Calculated properties

Task: estimate the r2SCAN meta-GGA result for Mn5Si2 (C2/m) (remark: doubtful).
Answer: ρ 6.887 g/cm3, mean NN distance 2.424 Å, cell parameter a 6.900 Å, b 3.988 Å, lattice constant c 6.242 Å and angle β between the conventional lattice vectors a and c 111.7 °
Experimentally, Mn5Si2 (low-temperature, Mn5Si2 type, P41212) has a density of 6.353 g/cm³.

Task: estimate the DFT (PBEsol) result for Cs2SrCdSb2 (P-4m2) (remark: without LO-TO splitting).
Answer: top zone-centre optical mode 162 cm-1

Task: estimate the MS0 result for Lu6Te2S (C2/m).
Answer: DOS within ~0.2 eV of EF 1.028 states/eV per atom

Q: What does DFT (PBEsol) give for K3TaSe4 (I-42m)?
A: The ρ is 3.137 g/cm3, the mean NN distance is 2.706 Å, the cell parameter a is 7.012 Å, the lattice constant c is 13.23 Å and the average distance from the K site to its 4 nearest neighbors is 3.222 Å.

Task: estimate the DFT (PBEsol) result for Ti3MoCo2Si2Ge (Amm2).
Answer: cell volume per atom 14 A^3/atom

Task: estimate the OFR2 result for A15 Nb3Sn (Pm-3n).
Answer: E_form -0.2 eV/atom
Experimentally, NbSn0.3333 (alloy, Pm-3n) has a formation enthalpy of -21.59 kJ/mol (298 K, Knudsen effusion mass spectrometry at high temperature).

Task: estimate the HSE06+D3(BJ) result for C5H5I3GaN (P2_1/c) (on the lattice of C5H5Br3GaN).
Answer: calculated minimum direct energy gap 3.698 eV, arithmetic mean of the Voigt and Reuss shear moduli 6.89 GPa, E_VRH 18.73 GPa and Poisson's ratio from the Hill-averaged bulk and shear moduli 0.359

Task: estimate the r2SCAN meta-GGA result for SrO4 (C2/c) (+2.4% shear strain between [100] and [010]).
Answer: reflectance at 589 nm 87.75 %, 589 nm refractive index 0.041, extinction coefficient k at 589 nm 0.499, 193 nm refractive index 1.584 and extinction coefficient k at 193 nm 0.277

Task: estimate the TM result for NaLiTa2S4 (P-3m1).
Answer: harmonic mean of the directional hole effective masses 0.611 m_e

Q: What does DFT-LDA give for ScLaSe3 (P2_1/m)?
A: The harmonic mean of the directional hole effective masses is 0.339 m_e.

Q: What does DFT (PBEsol) give for CrCo2Ge (P4/mmm) (-0.8% biaxial strain in the (110) plane)?
A: The DOS within ~0.2 eV of EF is 0.510 states/eV per atom, the average vF is 2.390 10⁵ m/s, the spin polarisation in the vicinity of the Fermi level is 94.69 %, the highest spin moment of any atom is 1.960 Bohr magnetons, the E_strain is 1.326 meV atom⁻¹ and the avg. in-plane stress (+ = tension) is -2.089 GPa.

Q: What does DFT (PBEsol) give for HfIr2NiGe2 (P-4m2)?
A: The cell volume per atom is 15 A^3/atom.

Task: estimate the DFT-LDA result for Na2BiSbO4 (C2).
Answer: CBM effective mass 0.34 m_e

Q: What does MACE-MPA-0 (machine-learned potential) give for PbHg2ZnTe4 (R3m)?
A: The cell volume per atom is 38 A^3/atom.

Task: estimate the HSE06 hybrid DFT result for KGaC2O6 (R-3).
Answer: calculated minimum direct energy gap 6.602 eV and optical transition energy (median) 14.50 eV

Q: What does rev-vdW-DF2 give for Pt5Se9Te (Cm) (-2.4% uniaxial strain along [001])?
A: The calculated Eg is 0.0 eV.

Task: estimate the r2SCAN meta-GGA result for In4AlAs4Sb (Imm2).
Answer: E_form -0.4 eV/atom

Q: What does r2SCAN meta-GGA give for MnCu14Sn (P4/mmm) (on the lattice of MnNi14Sn)?
A: The mean NN distance is 2.462 Å and the average distance from the Cu site to its 12 nearest neighbors is 2.509 Å.

Task: estimate the GW (G₀W₀@HSE06) result for ZrPtS4 (P2/m) (-1% uniaxial strain along [001]).
Answer: calculated minimum direct energy gap 2.132 eV

Task: estimate the WC result for PrAlH6 (R-3m).
Answer: magnetization M 0.2 μB per atom

Q: What does rVV10 give for C4H9PO4S (Pc)?
A: The cell volume per atom is 11 A^3/atom.

Q: What does PET-OMat-S (machine-learned potential) give for Co3Ni4Pd (P2/m)?
A: The cell volume per atom is 11 A^3/atom.

Q: What does HSEsol give for Ni2AuCuIn8 (P422) (+1.5% shear strain between [001] and [110])?
A: The DOS within ~0.4 eV of EF is 0.348 states/eV per atom.

Task: estimate the rSCAN result for Cd3PbTe4 (Pm-3m) (remark: doubtful: it includes the strain energy of another functional's geometry).
Answer: E_form -0.4 eV/atom

Q: What does vdW-DF3-opt1 give for Sr2PbO4 (P2_1/c)?
A: The CBM effective mass is 0.40 m_e.

Q: What does r2SCAN meta-GGA give for Cr4TiC5 (R-3m)?
A: The magnetization M is 0.7 μB per atom.

Task: estimate the r2SCAN+D3(BJ) result for C7H3ClN2O2 (P-1).
Answer: calculated Eg 2.9 eV

Q: What does r2SCAN meta-GGA give for Eu2AgAuAs2 (P-6m2)?
A: The DOS within ~0.2 eV of EF is 0.711 states/eV per atom, the spin polarisation in the vicinity of the Fermi level is 97.49 % and the highest spin moment of any atom is 6.538 Bohr magnetons.

Q: What does SOGGA give for Sr3N2 (P-3m1)?
A: The DOS within ~0.2 eV of EF is 0.831 states/eV per atom.

Q: What does HSE06 hybrid DFT give for YGaBr6 (Fm-3m)?
A: The ρ is 3.540 g/cm3, the mean NN distance is 2.564 Å, the cell parameter a is 10.62 Å and the average distance from the Br site to its 2 nearest neighbors is 2.655 Å.

Task: estimate the HSE06 hybrid DFT result for HfTi3C3Si (R3m).
Answer: cell volume per atom 12 A^3/atom

Q: What does rMGGAC give for TaP (I4_1md) (-3% biaxial strain in the (100) plane)?
A: The reflectance at 589 nm is 47.05 %, the 589 nm refractive index is 4.055, the extinction coefficient k at 589 nm is 2.253, the 193 nm refractive index is 2.524 and the extinction coefficient k at 193 nm is 2.331.